First-principles data

rock-salt lanthanum phosphide (Fm-3m, No. 225) / DFT (PBEsol) / VRH shear modulus G 46.30 GPa / Young's modulus (Voigt–Reuss–Hill average) 115.9 GPa / elastic constant C11 180.4 GPa / elastic constant C12 26.43 GPa / elastic constant C44 32.52 GPa / Poisson's ratio (Voigt–Reuss–Hill average) 0.252
W7Ta (Pm-3) / PET-OMAD-S (machine-learned potential) / lowest zone-centre optic mode frequency (negative when imaginary) 106.2 1/cm
Mo3Ru2Al (P4/mmm, No. 123) / DFT (PBEsol) / mean density of states in a window of roughly ±0.2 eV centred on EF 0.743 states/eV per atom / VRH shear modulus G 117.6 GPa / Young's modulus (Voigt–Reuss–Hill average) 304.2 GPa / elastic constant C11 489.8 GPa / elastic constant C12 81.72 GPa / elastic constant C13 189.8 GPa
wurtzite boron phosphide / HSE06 hybrid DFT / theoretical Eg 1.70 eV [measured: BP (phase not stated): band gap = 2.1 eV (approximate value)]
B2 MgLa, [001] axis strained uniaxially by +1% / r2SCAN meta-GGA / cell volume per atom 31.6 Å^3/atom [measured: unstrained MgLa (Pm-3m): volume = 31.29 Å³/atom (diffraction)]
VNbCN (P3m1, No. 156) / PET-MAD-S 1.6 (machine-learned potential) / elastic constant C44 139.7 GPa / Poisson's ratio (Voigt–Reuss–Hill average) 0.235 / polycrystalline P-wave velocity 8.329 km/s / polycrystalline transverse sound velocity 4.903 km/s / ΘD (elastic) 754.5 K
B3 aluminum arsenide, [111] axis strained uniaxially by +0.75% / DFT (PBE) / cell volume per atom 23.6 Å^3/atom [measured: unstrained AlAs (F-43m): volume = 22.67 Å³/atom (diffraction)]
LaLiSi3 (I4mm, No. 107) / r2SCAN meta-GGA / lowest zone-centre optic mode frequency (negative when imaginary) -96.84 1/cm
antifluorite sodium telluride, [001] axis strained uniaxially by -1% / DFT (PBEsol) / VRH shear modulus G 11.36 GPa / Young's modulus (Voigt–Reuss–Hill average) 28.78 GPa / strain energy 0.263 meV/atom / applied uniaxial stress (σ > 0 for tension) -0.266 GPa / Poisson's ratio (Voigt–Reuss–Hill average) 0.266
fluorite-type lanthanum dihydride, ε_biax = -1.5% in the (001) plane, all other strains zero / r2SCAN meta-GGA / intrinsic resistivity at 300 K 20.1 uOhm cm [measured: unstrained LaH2 (Fm-3m): resistivity = 30 μΩ cm (295 K)]
fcc copper, (001) biaxial strain, ε = -1.5% / DFT (PBEsol) / intrinsic resistivity at 300 K 1.6 uOhm cm [measured: unstrained Cu (fcc, Fm-3m): resistivity = 1.71 μΩ cm (300 K)]
hcp yttrium / DFT (PBE) / basal-plane ρλ 15.01 10⁻¹⁶ Ω m² / ρλ product along [001] 6.480 10⁻¹⁶ Ω m²